Crystal & Symmetry & Case & Theory & Remark & Result & experimental value \\
\hline
CsRbFeO2 & P212121 & - & PBE+U & - & magnetic moment 0.00 μ_B/atom & - \\
alpha-PtO2 & P-3m1, no. 164 & - & rVV10 & without LO-TO splitting & highest Γ-point phonon frequency 538 cm^-1 & highest zone-centre phonon 560 cm⁻¹ (α, Eg, highest of Raman-active modes only, Raman scattering) \\
SnPS3 & P21/c, no. 14 & ε_biax = -0.75% in the (001) plane & PBE0@PBE & - & calculated lowest direct bandgap 3.239 eV & - \\
2H-SiGe & - & - & revTPSS & - & atomic volume 21.5 Å3/atom & - \\
ilmenite-type MnNiO3 & R-3, no. 148 & under uniaxial strain of +4.5% in the [1-100] direction & PW91 & not the ground state & calculated E_g 0.34 eV & MnNiO3 (rhombohedral, R-3): band gap 2.2 eV (nanostructure, UV-visible absorption) \\
Pt5ZnSi & P4/mmm & - & PBEsol & doubtful & mean density of states in a window of roughly ±0.2 eV centred on E_F 0.612 states/eV per atom & - \\
InZrCN & P4/mmm, no. 123 & - & PBE & - & volumetric mass density 7.252 g/cm³; mean NN distance 2.317 Å; cell parameter a 3.276 Å; lattice parameter c 4.950 Å; average of the 6 shortest interatomic distances from the Zr site 2.370 Å & - \\
BaZnOS & Cmcm & -1% uniaxial strain along [100] & MACE-MPA-0 (machine-learned potential) & - & energy relative to the unstrained structure 0.569 meV atom⁻¹; stress along the uniaxial loading direction (positive for tension) -0.893 GPa & - \\
Cr2OSe & P-4m2, no. 115 & ferromagnetic configuration & LDA+U & - & magnetic moment 1.96 μ_B/atom & - \\
Sr2RuNbO6 & I4/m & - & PBE & - & mean density of states in a window of roughly ±0.2 eV centred on E_F 0.335 states/eV per atom; spin polarisation in the vicinity of the Fermi level -76.65 %; largest on-site spin moment 0.722 μB & - \\
Zn3PSb & Pmm2, no. 25 & ε_biax = +1.2% in the (001) plane & PBEsol & - & mean density of states in a window of roughly ±0.2 eV centred on E_F 0.179 states/eV per atom; average of the two in-plane principal stresses (tension taken as positive) 1.133 GPa & - \\
rock-salt HfN & - & - & PBE & without LO-TO splitting & highest Γ-point phonon frequency 479 cm^-1 & - \\
Hg2TeO3 & Pma2 & - & PBE+D3(BJ) & - & atomic volume 20.0 Å3/atom & volume 19.69 Å³/atom (diffraction) \\
Se3Cl2 & P21/c, no. 14 & under uniaxial strain of +1.2% in the [100] direction & LDA & doubtful & m_e* 1.03 m_e & - \\
SnHf2SiO8 & Pmmn, no. 59 & - & PBEsol & - & m_e* 0.40 m_e & - \\
GeSiO4 & C2221, no. 20 & strained +1.2% in shear between [010] and [100] & PBE & - & hole effective mass m_h* harmonically averaged over directions 2.655 m_e; energy relative to the unstrained structure 0.165 meV atom⁻¹; tangential stress 0.314 GPa & - \\